Computed values

protonated trititanate (C2/m) by HSEsol -> V/N 11.3 Å^3/atom [measured: volume 11.31 Å³/atom (300 K, diffraction)]
α-anhydrous cadmium sulfate by rev-vdW-DF2 -> V/N 12.3 Å^3/atom [measured: volume 12.12 Å³/atom (diffraction)]
potassium enneahydridorhenate (P-62m) by r2SCAN, corrected for spin-orbit coupling -> enthalpy of formation -0.32 eV atom⁻¹
CsB3O5 (P212121), on the r2SCAN structure by PBE0 -> calculated min. direct gap 8.01 eV [measured: optical gap 7.42 eV (absorption edge)]
cubic Y2O3 (Ia-3) by HSE06+D3 -> cell parameter a 10.508 Å [measured: a = 10.604 Å (cubic, X-ray diffraction)]
magnesium tetraboride (Pnma), structure relaxed at the r²SCAN level by RPA -> enthalpy of formation -0.16 eV atom⁻¹ [measured: formation enthalpy -105.02 kJ/mol (powder, 298.15 K, equilibrium pressure)]
gamma-copper monoiodide (F-43m), using the r2SCAN-rVV10 relaxed structure by RPA -> E_coh 2.53 eV atom⁻¹ [measured: cohesive energy 2.66 eV per atom (heats of formation)]
rock-salt EuTe (Fm-3m) by r2SCAN+D4 -> net magnetization 3.50 μB per atom
klockmannite cupric selenide (P63/mmc) by MS2 -> V/N 19.6 Å^3/atom [measured: volume 19.31 Å³/atom (diffraction)]
o-LuFeO3 by r²SCAN -> E_coh 6.28 eV atom⁻¹
orthorhombic germanium(II) sulfide, using the r2SCAN-rVV10 relaxed structure by G₀W₀@r2SCAN, plus r2SCAN's shift by spin-orbit coupling -> calculated energy gap 1.83 eV [measured: band gap 1.8 eV (300 K)]
russellite bismuth tungsten oxide by r2SCAN0 -> cell parameter a 5.453 Å, b lattice parameter 16.490 Å, unit-cell edge length c 5.489 Å [measured: a = 5.441, b = 16.44, c = 5.47 Å (298 K, powder XRD, on the paper's own axes)]
skutterudite rhodium triantimonide by r²SCAN -> enthalpy of formation -0.44 eV atom⁻¹ [measured: formation enthalpy -140 kJ/mol (give or take 0.022, by direct synthesis calorimetry)]
lithium manganese(II) phosphate (Pnma) by r2SCAN+D4 -> local spin moment on Mn 4.19 Bohr magnetons [measured: ordered moment 5.2 μB (olivine, for Mn, neutron diffraction)]
B2 titanium nickelide (Pm-3m) by AM05 -> enthalpy of formation -0.35 eV atom⁻¹ [measured: formation enthalpy -67.7 kJ/mol (B2, 298.15 K, calorimetry)]
Ba6Al4(B6O13)(B6O14)(BO3)2 (P-1) by PBE0 -> cell parameter a 7.038 Å, b lattice parameter 13.971 Å, unit-cell edge length c 14.739 Å, lattice angle α 86.81 °, unit cell parameter beta 88.98 °, γ 83.85 °